First-principles data

| Formula | Symmetry | Method | Remark | Result | observed |
|---|---|---|---|---|---|
| Al5 Cu2 Mn9 | I4/mmm, No. 139 | DFT (r2SCAN) | - | largest atomic moment 3.49 μB; magnetisation 0.16 T; size of the spin polarisation at Fermi level 15 %; lead of parallel spins over the best other order -120 meV per magnetic atom | - |
| Ag5 Fe3 O10 Zn2 | C2, No. 5 | DFT (r2SCAN) | the magnetic order is undecided | largest atomic moment 3.80 μB; magnetisation 0.14 T; size of the spin polarisation at Fermi level 56 %; lead of parallel spins over the best other order -39 meV per magnetic atom | - |
| UHf2ZrN4 | P-3m1 | DFT (r2SCAN) | - | largest atomic moment 1.67 μB; magnetisation 0.25 T; size of the spin polarisation at Fermi level 56 %; lead of parallel spins over the best other order 10 meV per magnetic atom | - |
| CoO2 | Pnnm | r²SCAN+U | - | largest atomic moment 0.36 μB; magnetisation 0.47 T; size of the spin polarisation at Fermi level 100 % | - |
| Ga1 La1 Mn1 | P4/nmm, No. 129 | DFT (r2SCAN) | - | largest atomic moment 3.96 μB; magnetisation 0.00 T; size of the spin polarisation at Fermi level 0.0 %; lead of parallel spins over the best other order -87 meV per magnetic atom | - |
| Yb2Pt3 | Cmce | DFT (r2SCAN) | - | largest atomic moment 0.31 μB; magnetisation 0.00 T; size of the spin polarisation at Fermi level 0.0 %; lead of parallel spins over the best other order -1 meV per magnetic atom | - |
| Cl2 Fe1 I1 | C2, No. 5 | DFT (PBE) | - | largest atomic moment 3.41 μB; magnetisation 0.00 T; lead of parallel spins over the best other order -114 meV per magnetic atom | - |
| copper oxysulfate | Fddd, No. 70 | DFT (r2SCAN) | - | largest atomic moment 0.64 μB; magnetisation 0.00 T; lead of parallel spins over the best other order -18 meV per magnetic atom | Cu2O(SO4) (monoclinic dolerophanite, C2/m): ordered moment = 0.86 μB (for Cu, 1.5 K, neutron powder diffraction); CuS0.5O2.5 (alloy, C2/m): saturation moment per atom = 0.0575 μB (along b, 1.5 K, neutron diffraction) |